First-principles data

Q: What does PBEsol, of the electrons alone, at long wavelengths give for monoclinic Sb2SeS2 in P21/m?
A: The RI is 4.049 and the optical anisotropy Δn is 0.698.

Q: What does HSE06 give for trigonal Ba2OF2 in P-3m1?
A: The calculated band gap is 5.11 eV.

Task: estimate the r2SCAN result for tetragonal KTl4 in I4/mmm.
Answer: enthalpy of formation -0.09 eV/atom

Task: estimate the PBEsol result for orthorhombic HfZr in Pnma.
Answer: thermal pressure coefficient at 300 K (PBEsol) 2.07 MPa/K and PBEsol magnitude of the thermal pressure coefficient αK_T at T = 300 K 2.07 MPa/K

Q: What does r2SCAN+rVV10 give for hexagonal CsNaSe in P63/mmc?
A: The calculated band gap is 2.41 eV.

Task: estimate the HSE06 result for tetragonal Li2MgSiO4 (lithium magnesium orthosilicate) in I-4.
Answer: volume per atom 10.3 Å3/atom
When Li2MgSiO4 (P21/c) is measured, the volume is 10.51 Å³/atom (diffraction).

Q: What does an optimally tuned hybrid give for Ca(OH)2 in P-3m1?
A: The calculated band gap is 8.24 eV.

Q: What does DD-r2SCANH with spin-orbit coupling give for orthorhombic RbCuS in Cmcm?
A: The calculated band gap is 3.74 eV.